PET-OMat-S (machine-learned potential) predicts that CaBe2Ge2-type Pt₂LaGe₂ has an atomic volume of 20 Å^3/atom.

HISS predicts that CoMnB₂ (space group Pmc2₁) (at 6 gigapascals) (remark: doubtful) has an atomic volume of 9 Å^3/atom.

r2SCAN+D3(BJ) gives C₆H₁₈N₈O₆Se₂ (space group P1̄) an atomic volume of 9 Å^3/atom.

r2SCAN predicts that C15 TiCo2 (space group Fd-3m) has an atomic volume of 12 Å^3/atom. When it is measured, the volume is 12.55 Å³/atom (diffraction).